Calculations on a trigonal Ta2NbCo9(0001) slab (space group #164) (thickness t = 18.9 Å) with PBE yield a density of states within about 0.2 eV of the Fermi energy of 1.251 states/eV per atom.
With PBE, we obtain for a trigonal Co2Pd(11-20) slab (space group #164) (thickness t = 5.3 Å) a density of states within about 0.2 eV of the Fermi energy of 1.072 states/eV per atom, a near-E_F spin polarization of -71.44 % and a maximum atom-resolved spin moment of 1.998 Bohr magnetons.
With PBEsol, we obtain for a tetragonal Lu2Pd2In(100) slab (space group #127) (thickness t = 3.8 Å) (remark: doubtful: the k-mesh, or the interpolation on it, may be too coarse) a density of states within about 0.2 eV of the Fermi energy of 0.808 states/eV per atom.
Calculations on a CrB-type niobium monoboride(001) slab (thickness t = 4.7 Å) with PBEsol yield a density of states within about 0.2 eV of the Fermi energy of 0.380 states/eV per atom.
Calculations on a monoclinic AgAl5(100) slab (space group #12) (thickness t = 14.0 Å) with r2SCAN yield a density of states within about 0.2 eV of the Fermi energy of 0.369 states/eV per atom.
With PW91, we obtain for Heusler MnRh2Ge a density of states within about 0.2 eV of the Fermi energy of 0.483 states/eV per atom, a Fermi-surface average of v_F of 4.027 10⁵ m/s, a near-E_F spin polarization of 13.22 % and a maximum atom-resolved spin moment of 3.808 Bohr magnetons.
With LDA, we obtain for a NaCl-type scandium antimonide(110) slab (thickness t = 10.2 Å) a density of states within about 0.2 eV of the Fermi energy of 0.380 states/eV per atom.
Calculations on a sheet of NbWS4 (space group Cm) (2 layers) with PBE+D3(BJ) yield a density of states within about 0.2 eV of the Fermi energy of 0.460 states/eV per atom.
With PBEsol, we obtain for the (11-20) surface of TaSiC2 (space group P63mc) (8.0 Å film) a density of states within about 0.2 eV of the Fermi energy of 0.324 states/eV per atom.
With BLYP, we obtain for trigonal HfTi2N3 (space group #164) a density of states within about 0.2 eV of the Fermi energy of 0.351 states/eV per atom.
Calculations on an atomically thin sheet of monoclinic TiVTe4 (space group #10) (1L nanosheet) with rVV10 yield a density of states within about 0.2 eV of the Fermi energy of 0.549 states/eV per atom, a near-E_F spin polarization of 47.32 % and a maximum atom-resolved spin moment of 1.374 Bohr magnetons.
With LDA, we obtain for an atomically thin sheet of monoclinic HfVS4 (space group #10) (1L nanosheet) a density of states within about 0.2 eV of the Fermi energy of 0.595 states/eV per atom, a near-E_F spin polarization of 53.69 % and a maximum atom-resolved spin moment of 0.755 Bohr magnetons.
Calculations on orthorhombic AuCu2Sn (space group #63) with PBE+D3(BJ) yield a density of states within about 0.2 eV of the Fermi energy of 0.263 states/eV per atom.
Calculations on a tetragonal MoGeSi(110) slab (space group #107) (thickness t = 4.6 Å) with PBE yield a density of states within about 0.2 eV of the Fermi energy of 0.701 states/eV per atom.
With vdW-DF-cx, we obtain for a monoclinic TiMoGe2Si2(100) slab (space group #5) (thickness t = 6.3 Å) a density of states within about 0.2 eV of the Fermi energy of 0.683 states/eV per atom.
Calculations on a B2 rhodium aluminide(110) slab (space group #221) (thickness t = 17.0 Å) with optB86b-vdW yield a density of states within about 0.2 eV of the Fermi energy of 0.304 states/eV per atom.
Calculations on a trigonal Pt2NiCuAl5(11-20) slab (space group #156) (thickness t = 6.1 Å) with r2SCAN yield a density of states within about 0.2 eV of the Fermi energy of 0.486 states/eV per atom.
With WC, we obtain for LaOs2Si2 (space group I4/mmm) a density of states within about 0.2 eV of the Fermi energy of 0.485 states/eV per atom.
Calculations on the (001) surface of NiO (space group Fm-3m) (8.4 Å film) with PBE (remark: not the ground state; doubtful) yield a density of states within about 0.2 eV of the Fermi energy of 0.550 states/eV per atom, a near-E_F spin polarization of -1.84 % and a maximum atom-resolved spin moment of 1.489 Bohr magnetons.
With PBE, we obtain for orthorhombic TiMo2 (space group #69) a density of states within about 0.2 eV of the Fermi energy of 1.060 states/eV per atom and a Fermi-surface average of v_F of 4.495 10⁵ m/s.
With PBE, we obtain for an orthorhombic Ni2CuAl(110) slab (space group #25) (thickness t = 4.2 Å) a density of states within about 0.2 eV of the Fermi energy of 0.713 states/eV per atom.
With PBEsol, we obtain for B82-Zr2Al (space group P63/mmc) a density of states within about 0.2 eV of the Fermi energy of 0.917 states/eV per atom.
With LDA (VWN), we obtain for Co (space group Fm-3m) a density of states within about 0.2 eV of the Fermi energy of 1.166 states/eV per atom, a Fermi-surface average of v_F of 3.672 10⁵ m/s, a near-E_F spin polarization of -70.80 % and a maximum atom-resolved spin moment of 1.629 Bohr magnetons. As measured, Co (cubic close-packed (fcc), nanocrystalline, Fm-3m) has an ordered moment of 1.8 μB (film, 21.6 nm, for Co, 300 K, SQUID magnetometry).
Calculations on a monoclinic ordered W0.5Mo0.5(100) slab (space group #12) (thickness t = 13.3 Å) with PBEsol yield a density of states within about 0.2 eV of the Fermi energy of 0.695 states/eV per atom.
With PBE, we obtain for the (11-20) surface of Ba2N (space group R-3m) (4.0 Å film) (remark: doubtful) a density of states within about 0.2 eV of the Fermi energy of 0.489 states/eV per atom.
With r2SCAN, we obtain for Ta6Mo (space group C2/m) a density of states within about 0.2 eV of the Fermi energy of 1.042 states/eV per atom.
Calculations on a tetragonal Co2NiSi6(100) slab (space group #139) (thickness t = 3.8 Å) with PBE yield a density of states within about 0.2 eV of the Fermi energy of 0.488 states/eV per atom.
With PBE, we obtain for the (10-10) surface of delta-Al3Ni2 (space group P-3m1) (7.0 Å film) (remark: doubtful: the k-mesh, or the interpolation on it, may be too coarse) a density of states within about 0.2 eV of the Fermi energy of 0.394 states/eV per atom.
Calculations on ZrWC2 (space group P-6m2) with WC yield a density of states within about 0.2 eV of the Fermi energy of 0.174 states/eV per atom.
With r2SCAN, we obtain for HfWN2 (space group P-6m2) a density of states within about 0.2 eV of the Fermi energy of 0.130 states/eV per atom.
With PBEsol, we obtain for orthorhombic FeCoB2 (space group #26) a density of states within about 0.2 eV of the Fermi energy of 0.573 states/eV per atom, a near-E_F spin polarization of -65.04 % and a maximum atom-resolved spin moment of 0.998 Bohr magnetons.
With PBEsol, we obtain for a hexagonal dihafnium sulfide(10-10) slab (space group #194) (thickness t = 8.7 Å) a density of states within about 0.2 eV of the Fermi energy of 0.906 states/eV per atom.